Y3Mg2Al (space group P4/mmm) was studied in r2SCAN, where its intrinsic resistivity at 300 K equals 57 μΩ·cm.

Within PBEsol, Hf2Mn2Al3 (space group P6/mmm) (remark: not the ground state) is found to have a longitudinal wave velocity of the polycrystalline aggregate of 4.954 km s⁻¹, an aggregate shear-wave velocity V$_{S}$ of 2.933 km s⁻¹ and a Θ$_{D}$ (elastic) of 385.9 K.

Within PBEsol, hexagonal Ti$_{2}$S (space group P6$_{3}$/mmc, No. 194) (remark: without LO-TO splitting) is found to have a top zone-centre optical mode of 371 cm^-1.

monoclinic PbNb$_{2}$O$_{6}$ (lead niobate) (space group C2/m, No. 12) was studied in LDA, where its V/N equals 14 Å³ per atom. As measured, PbNb2O6 (R3m) has a volume of 13.62 Å³/atom (diffraction).

Within HSE06, rhombohedral Co$_{3}$PtAl$_{4}$ (space group R3, No. 146) (remark: doubtful) is found to have a formation energy referenced to the P213 phases of PtAl and CoAl of -161.2 meV/atom.

Within SG4, cubic Ca$_{6}$Ge$_{2}$O (space group Fm-3m, No. 225) (at the lattice parameters of Ca$_{6}$Sn$_{2}$O) is found to have a computed smallest direct gap of 0.377 eV.

Within PET-MAD-S 1.6 (machine-learned potential), monoclinic CaWO$_{4}$ (calcium wolframate) (space group P2/c, No. 13) (ε$_{biax}$ = -1.6% in the (100) plane) is found to have a V/N of 12 Å³ per atom. As measured, unstrained CaWO4 (I41/a) has a volume of 13.03 Å³/atom (diffraction).

Within PBEsol, orthorhombic MgScCo$_{2}$Ni$_{2}$ (space group Imm2, No. 44) is found to have a B$_{0}$ of 150 GPa.

Within r2SCAN+D3(BJ)-ATM, orthorhombic LuVO$_{4}$ (lutetium vanadate) (space group Cmcm, No. 63) is found to have a V/N of 14 Å³ per atom. Experiment gives LuVO4 (I41/amd) a volume of 12.80 Å³/atom (298 K, diffraction).

KTaO3 (space group Pm-3m) (+2.4% shear strain between [001] and [110]) was studied in HSEsol (remark: without LO-TO splitting), where its top zone-centre optical mode equals 559 cm^-1. Experimentally, unstrained KTaO3 (Pm-3m) has a highest zone-centre phonon of 546 cm⁻¹ (single crystal, 300 K, hyper-Raman scattering).

tetragonal LaAgMgAl$_{4}$ (space group P4/mmm, No. 123) was studied in HSE12s, where its C$_{33}$ equals 147.3 GPa, its C$_{44}$ equals 40.07 GPa, its Poisson's ratio (Voigt–Reuss–Hill average) equals 0.223, its longitudinal wave velocity of the polycrystalline aggregate equals 5.393 km s⁻¹, its aggregate shear-wave velocity V$_{S}$ equals 3.221 km s⁻¹ and its Θ$_{D}$ (elastic) equals 382.2 K.

monoclinic Zr$_{2}$CoNi (space group P2$_{1}$/m, No. 11) (ε$_{biax}$ = -0.5% in the (001) plane) was studied in r2SCAN+rVV10, where its V/N equals 16 Å³ per atom.

rhombohedral In$_{5}$Ga$_{2}$P$_{5}$As$_{2}$ (space group R3m, No. 160) (external pressure of 2 GPa) was studied in HSE06, where its V/N equals 24 Å³ per atom.

hexagonal BaCaCO$_{3}$F$_{2}$ (space group P6$_{3}$/mmc, No. 194) was studied in SevenNet-0 (machine-learned potential), where its Voigt–Reuss–Hill shear modulus equals 20.44 GPa, its aggregate Young's modulus Y (VRH) equals 53.83 GPa, its Poisson's ratio (Voigt–Reuss–Hill average) equals 0.317, its longitudinal wave velocity of the polycrystalline aggregate equals 4.351 km s⁻¹, its aggregate shear-wave velocity V$_{S}$ equals 2.253 km s⁻¹ and its Θ$_{D}$ (elastic) equals 310.1 K.

rhombohedral La$_{2}$Al$_{2}$S (space group R-3m, No. 166) was studied in PBEsol, where its mean density of states in a window of roughly ±0.2 eV centred on E$_{F}$ equals 0.386 states/eV per atom, its Voigt–Reuss–Hill shear modulus equals 48.25 GPa, its aggregate Young's modulus Y (VRH) equals 118.4 GPa, its C$_{11}$ equals 153.3 GPa, its C$_{12}$ equals 44.56 GPa and its C$_{13}$ equals 46.76 GPa.

orthorhombic ordered Ge$_{0.5}$Si$_{0.5}$O$_{2}$ (space group Cmmm, No. 65) was studied in vdW-DF-cx, where its computed smallest direct gap equals 2.458 eV.

tetragonal La$_{5}$YIn$_{2}$N$_{2}$ (space group I4/mmm, No. 139) was studied in HSE06, where its lowest ω$_{opt}$(Γ) (< 0 if imaginary) equals 43.59 cm^-1.

Within OFR2, Si2GeSn (space group P3m1) (at 1 GPa) is found to have a mean density of states in a window of roughly ±0.2 eV centred on E$_{F}$ of 0.102 states/eV per atom.

Within r2SCAN, tetragonal Cu$_{2}$CoSiSe$_{4}$ (space group I-42m, No. 121) (remark: doubtful: it includes the strain energy of another functional's geometry) is found to have a ΔH$_{f}$ of -0.3 eV/atom.

Within PET-OMat-S+D3(BJ) (machine-learned potential), cubic NaRbKSb (space group F-43m, No. 216) is found to have a ΔH$_{f}$ of -0.3 eV/atom.

orthorhombic Mn$_{2}$Co$_{3}$Tl (space group Cmmm, No. 65) (at the lattice parameters of Mn$_{2}$Co$_{3}$Al) was studied in r2SCAN, where its average nearest-neighbor distance equals 2.382 angstrom and its average Tl-site bond length (14 nearest neighbors) equals 2.649 angstrom.

orthorhombic AlBN$_{2}$ (space group Pmn2$_{1}$, No. 31) (external pressure of 12 GPa) was studied in r2SCAN, where its cell parameter a equals 2.785 angstrom, its b lattice parameter equals 4.977 angstrom, its c equals 4.433 angstrom, its calculated density equals 3.556 g/cm^3, its average nearest-neighbor distance equals 1.618 angstrom and its minimum first-shell coordination distance d$_{min}$ of N equals 1.533 angstrom.

Within PBEsol, PbFCl-type lanthanum fluoroselenide is found to have a B$_{0}$ of 91 GPa.

tetragonal Li$_{2}$MgZnSb$_{2}$ (space group P-4m2, No. 115) was studied in SOGGA (remark: doubtful), where its ε$_{s}$ equals 18.